PBEsol+D3(BJ)-ATM predicts that B3 BeS (-2% uniaxial strain along [001]) has a mean electronic relative permittivity of 5.444, a long-wavelength refractive index (mean over directions) of 2.333 and a birefringence (extraordinary less ordinary index) of -0.019.
PBEsol predicts that cinnabar-type HgSe (+3% biaxial strain in the (10-10) plane) (remark: doubtful) has a mean electronic relative permittivity of 12.80 and a long-wavelength refractive index (mean over directions) of 3.577. As measured, unstrained HgSe (F-43m) has a refractive index of 3.46 (at 589 nm). As measured, unstrained HgSe (zincblende, F-43m) has an electronic permittivity of 15.9.
PBE+D3(BJ) predicts that InGaSSe [No. 160] (+1.5% uniaxial strain along [11-20]) (remark: doubtful) has a mean electronic relative permittivity of 7.751 and a long-wavelength refractive index (mean over directions) of 2.784.
r2SCAN predicts that alpha-Si3N4 [P31c] has a mean electronic relative permittivity of 4.027, a long-wavelength refractive index (mean over directions) of 2.007 and a birefringence (extraordinary less ordinary index) of -0.013. As measured, Si3N4 (P31c) has a refractive index of 2.1 (α, single crystal). As measured, Si3N4 (amorphous) has an electronic permittivity of 3.8.
PW91 gives LiHS [Ama2] (+6.75% shear strain between [001] and [010]) a mean electronic relative permittivity of 3.200 and a long-wavelength refractive index (mean over directions) of 1.789.
PBE gives Rb2PtC2 [P-3m1] (on the lattice of K2PtC2) (remark: doubtful) a mean electronic relative permittivity of 7.257 and a long-wavelength refractive index (mean over directions) of 2.694.
LDA predicts that vacancy-ordered double perovskite Cs2TeCl6 [No. 225] has a mean electronic relative permittivity of 3.443.
PBE gives cubic SrHfO3 [Pm-3m] a mean electronic relative permittivity of 4.362, a long-wavelength refractive index (mean over directions) of 2.088, a birefringence (extraordinary less ordinary index) of 0.000 and a lowest optical phonon at the zone centre (negative if imaginary) of -40.57 cm⁻¹.
PBE predicts that SnSi3C4 [No. 156] (+3% biaxial strain in the (0001) plane) has a mean electronic relative permittivity of 7.881.
PBEsol predicts that Lu2InGaO6 [No. 164] (remark: doubtful) has a mean electronic relative permittivity of 5.058 and a long-wavelength refractive index (mean over directions) of 2.249.
PBE gives Sr2MgWO6 [No. 87] a mean electronic relative permittivity of 4.341, a long-wavelength refractive index (mean over directions) of 2.083, a birefringence (extraordinary less ordinary index) of 0.014 and a lowest optical phonon at the zone centre (negative if imaginary) of -27.63 cm⁻¹.
PBEsol gives Sc3Al2GaN6 [No. 12] (remark: doubtful) a mean electronic relative permittivity of 9.686.
PBE gives CuAu-ordered InGaP2 [No. 115] (+3% biaxial strain in the (001) plane) (remark: doubtful) a mean electronic relative permittivity of 12.56.
PBEsol gives Ti2CO2 [I-4m2] (at 6 GPa) (remark: doubtful) a mean electronic relative permittivity of 9.816.
PBEsol predicts that ZnSiN2 [No. 160] (remark: doubtful) has a mean electronic relative permittivity of 6.101.
revPBE gives Al2ScN3 [No. 156] a mean electronic relative permittivity of 5.427, a long-wavelength refractive index (mean over directions) of 2.329 and a birefringence (extraordinary less ordinary index) of -0.016.
r2SCAN predicts that InAlO3 [No. 194] (-0.5% uniaxial strain along [0001]) has a mean electronic relative permittivity of 3.633, a long-wavelength refractive index (mean over directions) of 1.906 and a birefringence (extraordinary less ordinary index) of -0.063.
PBEsol gives NaCl-type LiI a mean electronic relative permittivity of 4.345, a long-wavelength refractive index (mean over directions) of 2.084 and a birefringence (extraordinary less ordinary index) of 0.000. Measurements on it find an electronic permittivity of 3.8 (tabulated) and a refractive index of 1.955 (at 589 nm, 298 K).
PBE gives hexagonal CdS (+1.5% biaxial strain in the (0001) plane) (remark: doubtful) a mean electronic relative permittivity of 6.235 and a long-wavelength refractive index (mean over directions) of 2.497. Experimentally, unstrained CdS (P63mc) has an electronic permittivity of 5.24. Experimentally, unstrained CdS (wurtzite, P63mc) has a refractive index of 2.529.
PBE predicts that rhombohedral CsGeCl3 (-1.5% biaxial strain in the (0001) plane) (remark: doubtful) has a mean electronic relative permittivity of 3.792 and a long-wavelength refractive index (mean over directions) of 1.947.
r2SCAN+D3(BJ)-ATM predicts that Sc2InAlO6 [No. 146] has a mean electronic relative permittivity of 4.095, a long-wavelength refractive index (mean over directions) of 2.023 and a birefringence (extraordinary less ordinary index) of -0.053.
r2SCAN predicts that ScN [No. 216] (on the lattice of GaN) has a mean electronic relative permittivity of 6.513, a long-wavelength refractive index (mean over directions) of 2.552 and a birefringence (extraordinary less ordinary index) of 0.000. As measured, ScN (Fm-3m) has an electronic permittivity of 8.3 (film, spectroscopic ellipsometry). As measured, unstrained ScN (Fm-3m) has a refractive index of 2.46.
PBEsol predicts that Mg3Zn2CdTe6 [No. 157] (remark: doubtful) has a mean electronic relative permittivity of 7.155 and a long-wavelength refractive index (mean over directions) of 2.675.
PBEsol gives Cu2CN2 [I4/mmm] (-2.25% biaxial strain in the (100) plane, other dimensions held) a mean electronic relative permittivity of 6.848 and a long-wavelength refractive index (mean over directions) of 2.617.
LDA gives InAlN2 [No. 156] (+0.75% biaxial strain in the (0001) plane) (remark: doubtful) a mean electronic relative permittivity of 6.077.
LDA gives cubic BaTiO3 a mean electronic relative permittivity of 6.854, a long-wavelength refractive index (mean over directions) of 2.618 and a birefringence (extraordinary less ordinary index) of 0.000. Measurements on it find a refractive index of 2.4 (cubic perovskite, single crystal, paraelectric phase). Measurements on BaTiO3 (P4mm) find a size of the birefringence of 0.07 (single crystal). Measurements on BaTiO3 (tetragonal perovskite, P4mm) find an electronic permittivity of 5.3 (single crystal, ellipsometry).
r2SCAN gives rock-salt AgCl [No. 225] (started as rocksalt) a mean electronic relative permittivity of 4.523, a long-wavelength refractive index (mean over directions) of 2.127 and a birefringence (extraordinary less ordinary index) of 0.000. When it is measured, the electronic permittivity is 4 (NaCl type, infrared reflectivity oscillator fit) and the refractive index is 1.98 (approximate, over main infrared transmission range).
PBE gives Tl3AsSe2S [No. 8] (remark: doubtful) a mean electronic relative permittivity of 9.592 and a long-wavelength refractive index (mean over directions) of 3.097.
PBE gives Zr3Si5C8 [No. 156] (+2% uniaxial strain along [0001], other dimensions held) (remark: doubtful) a mean electronic relative permittivity of 13.38 and a long-wavelength refractive index (mean over directions) of 3.658.
PBE+D3(BJ) gives HfPtS4 [No. 10] (+0.8% biaxial strain in the (100) plane) (remark: doubtful) a mean electronic relative permittivity of 12.40 and a long-wavelength refractive index (mean over directions) of 3.522.
PBEsol predicts that TiGeO4 [No. 65] (remark: doubtful) has a mean electronic relative permittivity of 5.975 and a long-wavelength refractive index (mean over directions) of 2.444.
PBEsol gives Ga2PAs [No. 115] (+0.5% biaxial strain in the (100) plane) (remark: doubtful) a mean electronic relative permittivity of 12.19 and a long-wavelength refractive index (mean over directions) of 3.491.